Calculated properties

## Hf3VCo2Ge3 (Amm2, No. 38)
GGA-PBEsol results
density of states within about 0.2 eV of the Fermi level: 0.803 states/eV per atom
shear modulus (Hill average): 82.20 GPa
Young's modulus (Hill average): 213.7 GPa
Poisson's ratio (Hill average): 0.300
longitudinal speed of sound in a polycrystal: 5.061 km/s
transverse speed of sound in a polycrystal: 2.706 km/s

## Au2CuSb (P4/mmm, No. 123)
MS0 results
density of states within about 0.2 eV of the Fermi level: 0.316 states/eV per atom
mean Fermi velocity: 8.063 10⁵ m/s

## Fe3Rh (Fm-3m, No. 225)
r²SCAN results
density of states within about 0.2 eV of the Fermi level: 0.332 states/eV per atom
mean Fermi velocity: 5.487 10⁵ m/s
spin polarisation near the Fermi level: -36.70 %
largest spin moment on one atom: 3.091 μB

## B20 CrGe (P213)
WC results
density of states within about 0.2 eV of the Fermi level: 0.962 states/eV per atom
spin polarisation near the Fermi level: 29.82 %
largest spin moment on one atom: 0.725 μB

## Zr2Si (I4/mcm, No. 140), uniaxial strain ∥ [001]: -0.75%
optB88-vdW results
density of states within about 0.2 eV of the Fermi level: 0.517 states/eV per atom

## V2Cu5Ni (P-4m2)
LDA results
density of states within about 0.2 eV of the Fermi level: 0.734 states/eV per atom

## Pt2Zn4AlSi (P-6m2, No. 187)
optB86b-vdW results
density of states within about 0.2 eV of the Fermi level: 0.161 states/eV per atom

## PtPd2Al (Fmmm), -2% uniaxial strain along [100]
r²SCAN results
density of states within about 0.2 eV of the Fermi level: 0.565 states/eV per atom
energy relative to the unstrained cell: 1.025 meV/atom
uniaxial stress, positive in tension: -0.954 GPa

## Hf3Sn (Pm-3n, No. 223), lattice fixed to that of Ta3Sn
r²SCAN results
density of states within about 0.2 eV of the Fermi level: 0.973 states/eV per atom

## Mn2ZnC (R-3m, No. 166)
AM05 results
density of states within about 0.2 eV of the Fermi level: 0.629 states/eV per atom
mean Fermi velocity: 2.424 10⁵ m/s
spin polarisation near the Fermi level: -18.74 %
largest spin moment on one atom: 2.188 μB

## NiTlS (C2/m, No. 12)
OFR2 results
remark: doubtful: the average over energy may be far from the value at the Fermi level itself, and can even change the other way
density of states within about 0.2 eV of the Fermi level: 0.408 states/eV per atom

## B2 PbSe, external pressure of 6 GPa
GGA-PBEsol results
density of states within about 0.2 eV of the Fermi level: 0.474 states/eV per atom
mean Fermi velocity: 6.321 10⁵ m/s

## Co4NiCu3 (R-3m, No. 166), external pressure of 7.5 GPa
GGA-PBEsol results
density of states within about 0.2 eV of the Fermi level: 1.026 states/eV per atom
spin polarisation near the Fermi level: -70.06 %
largest spin moment on one atom: 1.607 μB

## FeCo2Ga (Fm-3m), +0.8% biaxial strain in the (001) plane
GGA-PBEsol results
density of states within about 0.2 eV of the Fermi level: 0.294 states/eV per atom
mean Fermi velocity: 5.806 10⁵ m/s
spin polarisation near the Fermi level: 48.07 %
largest spin moment on one atom: 2.726 μB
energy relative to the unstrained cell: 0.925 meV/atom
mean in-plane stress, positive in tension: 1.877 GPa

## NbCoCu4 (F-43m, No. 216), under biaxial strain of +3% in the (001) plane, other dimensions fixed
r²SCAN results
remark: doubtful: the average over energy may be far from the value at the Fermi level itself, and can even change the other way
density of states within about 0.2 eV of the Fermi level: 0.385 states/eV per atom

## V2Ag5 (I4/mmm, No. 139)
GGA-PBEsol results
density of states within about 0.2 eV of the Fermi level: 0.658 states/eV per atom

## Pd2In (C2/m, No. 12)
r²SCAN results
density of states within about 0.2 eV of the Fermi level: 0.279 states/eV per atom
shear modulus (Hill average): 49.69 GPa
Young's modulus (Hill average): 134.0 GPa
Poisson's ratio (Hill average): 0.348
longitudinal speed of sound in a polycrystal: 4.402 km/s
transverse speed of sound in a polycrystal: 2.126 km/s

## MoWCo4Ni2 (Cmmm), +2.4% biaxial strain in the (010) plane, other dimensions held
HSE06 results
density of states within about 0.2 eV of the Fermi level: 0.550 states/eV per atom
energy relative to the unstrained cell: 24.19 meV/atom
mean in-plane stress, positive in tension: 13.59 GPa

## RhCo3 (P-6m2, No. 187)
GGA-PBEsol results
density of states within about 0.2 eV of the Fermi level: 1.120 states/eV per atom
mean Fermi velocity: 2.903 10⁵ m/s
spin polarisation near the Fermi level: -22.52 %
largest spin moment on one atom: 1.723 μB

## La3Mg4Lu (P4/mmm, No. 123)
rev-vdW-DF2 results
density of states within about 0.2 eV of the Fermi level: 1.035 states/eV per atom

## PtCu (P2_13, No. 198)
GGA-PBEsol results
density of states within about 0.2 eV of the Fermi level: 0.782 states/eV per atom
shear modulus (Hill average): 4.23 GPa
Young's modulus (Hill average): 12.61 GPa
elastic constant C11: 217.0 GPa
elastic constant C12: 215.0 GPa
elastic constant C44: 9.74 GPa

## Fe2NiPd (P4/mmm, No. 123)
LDA results
density of states within about 0.2 eV of the Fermi level: 0.626 states/eV per atom
spin polarisation near the Fermi level: -38.74 %
largest spin moment on one atom: 2.674 μB

## AlB2 (P6/mmm), +3% uniaxial strain along [11-20]
r²SCAN results
density of states within about 0.2 eV of the Fermi level: 0.116 states/eV per atom
energy relative to the unstrained cell: 13.31 meV/atom
uniaxial stress, positive in tension: 16.36 GPa

## gamma′-Ni3Al (Pm-3m, No. 221), uniaxial strain ∥ [111]: +0.8%
vdW-DF2 results
density of states within about 0.2 eV of the Fermi level: 0.960 states/eV per atom
mean Fermi velocity: 2.310 10⁵ m/s
spin polarisation near the Fermi level: -44.72 %
largest spin moment on one atom: 0.244 μB
energy relative to the unstrained cell: 0.563 meV/atom
uniaxial stress, positive in tension: 1.879 GPa
observed: unstrained Ni3Al (cubic Cu3Au type (L1_2), Pm-3m): ordered moment = 0.075 μB (for Ni, magnetisation)